First-principles data

* Rh (Fm-3m): r2SCAN+rVV10 atomic volume 14 Å^3/atom; vs lab value: volume 13.75 Å³/atom (diffraction)
* InGa3Al2N6 (P3m1): PBE E_form -0.6 eV/atom
* PbSiC2 (P3m1), P3m1 atomic arrangement with 38% mixed pairs: HSE06@PBE computed E_gap 1.0 eV
* NiAs-type MoN, +2.25% [0001] uniaxial strain: LDA average DOS within approximately ±0.2 eV of the Fermi level 0.490 states/eV per atom, mean Fermi velocity ⟨v_F⟩ 6.948 10⁵ m/s, uniaxial stress (+ tensile, − compressive) 16.43 GPa